Computed values

With PET-OMat-S (machine-learned potential), we obtain for Ni6PGaSn [P-6] a formation energy per atom of -0.34 eV atom⁻¹. Calculations on PbSi2N4 [Cc] with GGA-PBEsol (remark: doubtful: it includes the strain energy of another functional's geometry) yield a formation energy per atom of -0.28 eV atom⁻¹. With GGA-PBEsol, we obtain for HfWN2O2 [Pc] a formation energy per atom of -1.89 eV atom⁻¹. With GGA-PBEsol, we obtain for RbNa2BO3 [Pmmn] (remark: doubtful: it includes the strain energy of another functional's geometry) a formation energy per atom of -1.99 eV atom⁻¹. With revPBE, we obtain for Rb2SnI6 [Fm-3m] a formation energy per atom of -0.93 eV atom⁻¹. With GGA-PBEsol, we obtain for Sc2InN3 [C2/m] a formation energy per atom of -1.31 eV atom⁻¹. Calculations on BaSr2Zr2Nb2O12 [R3m] with LDA (remark: doubtful: it includes the strain energy of another functional's geometry) yield a formation energy per atom of -3.55 eV atom⁻¹. With LDA, we obtain for MoAs [P63/mmc] (remark: doubtful: it includes the strain energy of another functional's geometry) a formation energy per atom of -0.27 eV atom⁻¹. Calculations on PbSnSe2 [P4/nmm] with r²SCAN (remark: doubtful: it includes the strain energy of another functional's geometry) yield a formation energy per atom of -0.55 eV atom⁻¹. Calculations on MnP-type PtSi with GGA-PBE (remark: doubtful: it includes the strain energy of another functional's geometry) yield a formation energy per atom of -0.63 eV atom⁻¹. When it is measured, the formation enthalpy is -120 kJ/mol (298.15 K). Calculations on La2AgCuSe4 [Pma2] with GGA-PBEsol yield a formation energy per atom of -1.30 eV atom⁻¹. With revPBE+D3(BJ), we obtain for Rb2AgInBrCl5 [I4mm] a formation energy per atom of -1.50 eV atom⁻¹. Calculations on Y3NbO7 [Cmcm] with GGA-PBE yield a formation energy per atom of -3.36 eV atom⁻¹. With GGA-PBE, we obtain for KMnFeAs2 [Cmme] (remark: doubtful: it includes the strain energy of another functional's geometry) a formation energy per atom of -0.25 eV atom⁻¹. With r²SCAN, we obtain for D024 HfPd3 [P63/mmc] a formation energy per atom of -0.89 eV atom⁻¹. In experiments on it, the formation enthalpy is -354 kJ/mol. With PET-OMat-S (machine-learned potential), we obtain for MnPtSb [F-43m] a formation energy per atom of -0.38 eV atom⁻¹.